Calculations on cubic ordered Ta0.75Nb0.25RuSb (P-43m, #215) with PBEsol yield an electron effective mass of 0.30 m_e.

With LDA, we obtain for GaAl2As2Sb (I-4m2) a bulk modulus of 68 GPa.

With PBE, we obtain for CsLi3F4 (Pm-3m) an electron effective mass of 0.63 m_e.

With PBEsol, we obtain for tetragonal yttrium dicarbide (6 GPa) a volume of 13 Å³/atom. When YC2 (I4/mmm) at ambient pressure is measured, the volume is 13.95 Å³/atom (diffraction).

With PBEsol, we obtain for tetragonal Sb2GaP2As (I-4m2, #119) (in the In2GaP2As lattice) a density of states within about 0.2 eV of the Fermi level of 0.479 states/eV per atom.

With r²SCAN, we obtain for LaAuGe (P63mc) a volume of 24 Å³/atom. Experimentally, it has a volume of 23.45 Å³/atom (diffraction).

With PBE, we obtain for B1 lead(II) telluride a computed band gap of 0.8 eV. Experimentally, it has a band gap of 0.29 eV (cubic, 300 K).

With PBEsol, we obtain for hexagonal close-packed magnesium metal (1 GPa) a bulk modulus of 42 GPa. Experimentally, Mg (hcp, P63/mmc) at ambient pressure has a bulk modulus of 35.6 GPa (298 K, annealed).

Calculations on rhombohedral NaAsCO (R3m, #160) with PBEsol yield a lowest optical phonon at the zone centre (negative if imaginary) of 10.68 cm⁻¹, a mean electronic relative permittivity of 2.587, a long-wavelength refractive index (mean over directions) of 1.608 and a birefringence (extraordinary less ordinary index) of 0.152.

With PBEsol, we obtain for LaSe (Fm-3m) (on the lattice of LaS) a resistivity at 300 K of 13 μΩ cm. Measurements on unstrained LaSe (NaCl type, Fm-3m) find a resistivity of 50 μΩ cm.

Calculations on cubic zinc(II) selenide (ZnSe) (F-43m, #216) (in the ZnS lattice) with LAK yield an electron effective mass of 0.17 m_e. Experimentally, unstrained ZnSe (cubic, F-43m) has an electron mass of 0.16 m_e.

Calculations on trigonal SrZn2Sb2 (P-3m1, #164) ((0001) biaxial strain, ε = +1.5%) with r²SCAN (remark: doubtful) yield a density of states within about 0.2 eV of the Fermi level of 0.030 states/eV per atom.